Simulation summary

rhombohedral potassium copper fluoride KCuF2 in R-3m, rhombohedral by DFT-PBEsol => elastic constant C33 73.31 GPa, elastic constant C44 4.50 GPa, Poisson's ratio (Hill average) 0.401, longitudinal speed of sound in a polycrystal 3.200 km/s, transverse speed of sound in a polycrystal 1.300 km/s, elastic Debye temperature 161.0 K
hexagonal LaCO3F in P-62m, hexagonal by DFT-r2SCAN => static permittivity 13
Ti3Ru3Ir2RhAl3 in Imm2 by DFT-HSE06 => energy of formation -1.3 eV/atom
rhombohedral vanadium molybdenum fluoride VMoF6 in R-3, rhombohedral by DFT-HSE06 => theoretical band gap 2.5 eV
tetragonal tungsten silicide W2Si in I4/mcm, tetragonal by SevenNet-l3i5 (machine-learned potential) => energy of formation -0.2 eV/atom
vaesite (nickel disulfide) by DFT-r2SCAN (remark: without LO-TO splitting) => top optical phonon 435 cm-1; vs measured: highest zone-centre phonon 490 cm⁻¹ (Raman)
RuO4 in C2/c, at 1.5 GPa by rVV10 (remark: without LO-TO splitting) => top optical phonon 936 cm-1
tetragonal Ga2CuAsS2 in I-4m2, tetragonal, +2% uniaxial deformation along [100] by HISS => volume 20 Å³/atom
rhombohedral ordered SnS0.25Se0.75 in R-3m, rhombohedral by DFT-HSE06 => volume 27 Å³/atom
orthorhombic calcium indate in Cmcm, orthorhombic, ε_biax = +0.5% in the (100) plane by SevenNet-l3i5+D3(BJ) (machine-learned potential) (remark: without LO-TO splitting) => top optical phonon 599 cm-1
half-Heusler PtHfGe by rev-vdW-DF2 => mean electron mass 0.26 m_e
trigonal copper gold telluride CuAuTe2 in P3m1, trigonal by DFT-r2SCAN => lattice constant a 4.145 Å, lattice constant c 7.291 Å, density 7.892 g/cm³, mean distance to the nearest neighbour 2.563 Å
monoclinic TeSe2 in C2, monoclinic, ε_biax = -0.75% in the (010) plane by r2SCAN+D3(BJ) => density 5.512 g/cm³, strain normal to the (010) plane 0.879 %
tetragonal calcium cobalt phosphide CaCo2P2 in I4/mmm, tetragonal by DFT-HSE06 => density of states within about 0.2 eV of the Fermi level 0.280 states/eV per atom, spin polarisation near the Fermi level 9.87 %, largest spin moment on one atom 0.963 μB; vs measured: ordered moment 0.35 μB (single crystal, for Co, 4.2 K, zero-field 59Co NMR)
tetragonal intermetallic SrPdAl3 in I4mm, tetragonal, shear strain of +3.38% between the [001] and [110] directions by LAK => density of states within about 0.2 eV of the Fermi level 0.406 states/eV per atom
monoclinic Cs3At2IBr3Cl3 in Cm, monoclinic by TASK (remark: doubtful) => mean electron mass 3.29 m_e
CaCuSi3 in I4mm by MS0 => density of states within about 0.2 eV of the Fermi level 0.187 states/eV per atom
rhombohedral intermetallic Mg4Cu2In in R-3m, rhombohedral by r2SCAN+SOC (remark: doubtful: it includes the strain energy of another functional's geometry) => energy of formation 0.0 eV/atom
hexagonal intermetallic TiZn3 in P6_3/mmc, hexagonal, lattice fixed to that of ZrZn3 by rMS-RPBEl => density of states within about 0.2 eV of the Fermi level 0.574 states/eV per atom
triclinic ordered ZrTa0.5Nb2.5Se6 in P1, triclinic by DFT-PBEsol => elastic Debye temperature 278.6 K
orthorhombic niobium zirconium titanium nitride NbZr2TiN4 in Pmm2, orthorhombic by DFT-HSE06 => energy of formation -1.6 eV/atom
tetragonal intermetallic Ti2MoAl in P4/mmm, tetragonal by DFT-PBEsol => energy of formation -0.3 eV/atom
monoclinic scandium dioxide in C2/m, monoclinic, -1.5% uniaxial deformation along [100] by DFT-PBEsol (remark: without LO-TO splitting) => top optical phonon 948 cm-1
tetragonal calcium iridium hydride Ca2IrH5 in I4mm, tetragonal by N12-SX => volume 12 Å³/atom
monoclinic ordered Sn0.25Si0.125Ge0.625 in Cm, monoclinic, ε_biax = +2% in the (001) plane by GFN1-xTB (tight binding) (remark: without LO-TO splitting) => top optical phonon 333 cm-1
Pd4AuIn in C2/m by vdW-DF-cx => density of states within about 0.2 eV of the Fermi level 0.483 states/eV per atom
monoclinic HgCu2SiS4 in Pc, monoclinic by PET-OMat-S (machine-learned potential) => volume 20 Å³/atom
trirutile-type magnesium tantalate, ε_biax = +3% in the (001) plane by optB88-vdW => theoretical smallest direct gap 2.839 eV; vs measured: unstrained MgTa2O6 (P42/mnm): band gap 4.28 eV (absorption edge in optical transmission)
KCl2 in C2/m by BEEF-vdW (remark: without LO-TO splitting) => top optical phonon 356 cm-1
monoclinic ordered GeS1.75Te0.25 in Pm, monoclinic by vdW-DF3-opt1 => density of states within about 0.4 eV of the Fermi level 0.227 states/eV per atom
monoclinic AlScPAs in Cc, monoclinic by DFT-HSE06 => theoretical band gap 2.0 eV
TiNbAl2 in P4/mmm by DFT-PBEsol => volume 16 Å³/atom